First-principles data

When monoclinic Cd$_{2}$AgCu$_{3}$Si$_{2}$Se$_{8}$ (C2) is calculated with SCAN (remark: doubtful: it includes the strain energy of another functional's geometry), the ΔE$_{f}$ is -0.41 eV per atom. We ran rVV10 on triclinic C$_{52}$H$_{62}$Si$_{2}$ (P$\bar{1}$) (remark: doubtful: the cell isn't fully relaxed) and found that its cell volume per atom is 9.1 Å³/atom. When it is measured, the volume is 9.34 Å³/atom (123 K, diffraction). When trigonal KCsTeSe (P3m1) (+2.4% [11$\bar{2}$0] uniaxial strain, lateral dimensions fixed) is calculated with mTASK, the electron band mass is 0.49 mₑ. We ran HSE06+D3 on orthorhombic HfSe$_{3}$ (Cmcm) and found that its largest Hf–ligand distance in the first coordination shell is 2.853 angstrom. When trigonal In$_{2}$Au$_{2}$Pd (P$\bar{3}$m1) is calculated with r2SCAN, the density is 11.80 g/cm^3, the nearest-neighbor distance averaged over all atoms is 2.753 angstrom, the a-axis length is 4.557 angstrom, the lattice constant c is 5.715 angstrom and the average Pd-site bond length (6 nearest neighbors) is 2.848 angstrom. When orthorhombic CuNa$_{2}$SbS$_{4}$ (Amm2) is calculated with r2SCAN, the density is 2.971 g/cm^3 and the nearest-neighbor distance averaged over all atoms is 2.435 angstrom. We ran r2SCAN on Cu5Ge (R32) (+0.75% uniaxial strain along [11-20]) and found that its cell volume per atom is 12.0 Å³/atom. When orthorhombic Cu$_{5}$MoNb$_{6}$ (Immm) is calculated with r2SCAN, the density of electronic states g(E) within roughly 0.4 eV on either side of the Fermi level is 0.714 states/eV per atom.